Ti (space group I4/mmm)
functional: PW91
volume per atom: 17.3 Å³/atom
experimental value: Ti (P63/mmc): volume = 17.64 Å³/atom (diffraction)

Ti2MoIrSi4 (space group Pm)
functional: optB88-vdW
remark: doubtful: the average over energy may be far from the value at the Fermi level itself, and can even change the other way
DOS within ~0.2 eV of EF: 0.550 states/eV per atom

Ba2CaMoO6 (space group Fm-3m)
functional: PET-MAD-S 1.6 (machine-learned potential)
volume per atom: 14.7 Å³/atom
experimental value: volume = 14.71 Å³/atom (diffraction)

GeVCSn (space group R3m), at 8 GPa
functional: rev-vdW-DF2
Fermi velocity averaged over the Fermi surface: 5.289 10⁵ m/s

MgHg3S3Se (space group Pm)
functional: PET-MAD-S 1.6 (machine-learned potential)
bulk modulus B0: 52 GPa

Mn2P2O7 (space group P21/c), +0.8% biaxial strain in the (001) plane
functional: DFT-LDA
remark: not the ground state
volume per atom: 11.0 Å³/atom
experimental value: unstrained Mn2P2O7 (C2/m): volume = 11.45 Å³/atom (diffraction)

CsKZnSe2 (space group P-4m2)
functional: HSE06@PBE
computed band gap: 1.63 eV

Bi2Se3, sheet, +3.2% biaxial strain in its plane
functional: DFT (PBEsol)
E_vac − E_CBM: 4.80 eV

BaSrHfPbO6 (space group F-43m)
functional: DFT (PBE)
remark: doubtful
hole effective mass mh* harmonically averaged over directions: 1.300 mₑ

Zn3S2Se (space group Cm), -2.4% uniaxial strain along [100]
functional: r2SCAN meta-GGA
computed smallest valence-to-conduction band gap at the same k-point: 2.362 eV

Ga2SeTe2, sheet, on the lattice of Sc2SeTe2
functional: DFT (PBE)
mean nearest-neighbour distance: 2.765 Å
thickness d from the bottommost to the topmost atom: 6.356 Å
mean distance between the gallium site and the 6 closest atoms: 2.812 Å

As (space group Pm-3m)
functional: revPBE
remark: doubtful
DOS within ~0.2 eV of EF: 0.442 states/eV per atom